Calculated properties

As2Ga4GeTe (I-42m, #121) by HSE06 => calculated least direct gap 1.00 eV, calculated band gap with spin-orbit coupling 0.84 eV
BaIn2P2 (P21/m, #11) by HSE06 => calculated least direct gap 0.95 eV
barium thiosilicate (P21/m, #11) by r2SCAN => calculated least direct gap 3.60 eV
Li2Sn3(P2O7)2 (P-1) by HSE06 => calculated least direct gap 4.31 eV, calculated band gap with spin-orbit coupling 3.87 eV, density 3.46 g/cm³, energy above competing phases 63 meV/atom
Ba5Cr5O14 (P-3m1, #164) by HSE06 => calculated least direct gap 0.57 eV
silicon monoselenide (Cmc21, #36) by HSE06 => calculated least direct gap 1.37 eV, calculated band gap with spin-orbit coupling 1.26 eV
HgTe3Zn2 (Cc, #9) by HSE06 => calculated least direct gap 1.44 eV, calculated band gap with spin-orbit coupling 1.13 eV
LiH9C5O2 (P21/c, #14) by HSE06 => calculated least direct gap 7.08 eV
Cs2GeSe3 (C2/m, #12) by HSE06 => calculated least direct gap 2.79 eV
Pb3SnTe4 (R-3m, #166) by HSE06 => calculated least direct gap 0.89 eV
tantalum pentoxide (Pmmn, #59) by HSE06 => calculated least direct gap 4.40 eV, calculated band gap with spin-orbit coupling 3.76 eV; vs experimental value: Ta2O5 (Amm2): band gap 4.0 eV (powder, diffuse reflectance); Ta2O5 (phase not stated): band gap 4.2 eV (300 K)
Ba3O6Ru (P21/c, #14) by HSE06 => calculated least direct gap 1.36 eV, calculated band gap with spin-orbit coupling 1.35 eV
SrTiO3 (R3c) by HSE06 => calculated least direct gap 3.66 eV, calculated band gap with spin-orbit coupling 3.64 eV, density 5.14 g/cm³, energy above competing phases -36 meV/atom; vs experimental value: SrTiO3 (Pm-3m): density 5.122 g/cm³ (293 K); SrTiO3 (perovskite): band gap 3.2 eV (indirect, approximate); SrTiO3 (perovskite, Pm-3m): smallest direct gap 3.75 eV (ellipsometry)
Pr2Ti2O5S2 (I4/mmm) by HSE06 (remark: 4f levels left out) => calculated least direct gap 2.05 eV, calculated band gap with spin-orbit coupling 1.97 eV
alpha-gallium oxyhydroxide (Pnma, #62) by HSE06 => calculated least direct gap 5.47 eV, calculated band gap with spin-orbit coupling 5.46 eV; vs experimental value: GaO(OH) (Pnma): band gap 4.9 eV (nanostructure, UV-vis absorption)
Cu2BeGeS4 (I-4) by HSE06 => calculated least direct gap 2.31 eV
GaLa2N3 (C2/c, #15) by HSE06 => calculated least direct gap 2.79 eV, calculated band gap with spin-orbit coupling 2.63 eV
Co2Si-type distrontium germanide by r2SCANh => calculated least direct gap 1.04 eV, calculated band gap with spin-orbit coupling 1.03 eV, density 4.07 g/cm³, energy above competing phases -61 meV/atom
CdO5Ti2 (Cmcm, #63) by HSE06 => calculated least direct gap 4.41 eV, density 4.85 g/cm³, energy above competing phases 43 meV/atom
O7TaY3 (C2221, #20) by HSE06 => calculated least direct gap 5.43 eV
zinc-blende tin telluride by HSEsol => calculated least direct gap 1.05 eV, density 4.58 g/cm³; vs experimental value: SnTe (Fm-3m): band gap 0.18 eV, density 6.452 g/cm³ (300 K)
BaPd2S4 (P21/m, #11) by HSE06 => calculated least direct gap 1.95 eV, calculated band gap with spin-orbit coupling 1.77 eV
CsDyCdSe3 (Cmcm) by HSE06 (remark: 4f levels left out) => calculated least direct gap 3.12 eV, calculated band gap with spin-orbit coupling 2.99 eV; vs experimental value: band gap 2.51 eV (single crystal, (001) face)
beta-potassium bismuth sulfide by HSE06 => calculated least direct gap 2.46 eV, calculated band gap with spin-orbit coupling 1.53 eV; vs experimental value: band gap 1.55 eV (powder, diffuse reflectance); KBiS2 (alloy, Fm-3m): band gap 1.23 eV (diffuse reflectance)